According to r2SCAN+D3(BJ), HfPtSSe3 [#156] (under 3 GPa pressure) has a volume change of -6.956 %. In the lab, unstrained PbS (rocksalt, Fm-3m) shows a smallest direct gap of 0.41 eV (300 K, direct). At the HSE06 level, galena (PbS) [#225] (under +3% shear between [110] and [001]) shows a calculated direct band gap of 0.769 eV. At the r2SCAN+D3(BJ) level, Ti3S3Se2Te [#146] (+3.6% axial strain in the [0001] direction) (remark: without LO-TO splitting) shows an ω_max(Γ) of 364 cm^-1. At the PET-MAD-S 1.6 (machine-learned potential) level, NaBeSb [P63/mmc] shows a formation enthalpy of -0.30 eV/atom. At the PBEsol0 level, Y3ScPt4Sb4 [#215] (remark: doubtful: it includes the strain energy of another functional's geometry) shows a ΔH_mix relative to YPtSb (F-43m) and ScPtSb (F-43m) of 7.740 meV per atom. Experiment gives Sr2SnS4 (Ama2) a volume of 26.61 Å³/atom (diffraction). According to r2SCAN+SOC, Sr2SnS4 [#40] has a V/N of 27.3 Å³ per atom. According to mBEEF, Ga2Al2As3Sb [#5] (-1% biaxial strain parallel to (001)) has a V/N of 24.0 Å³ per atom. At the r2SCAN+SOC level, Ta2MoB4 [#71] shows a formation enthalpy of -0.64 eV/atom.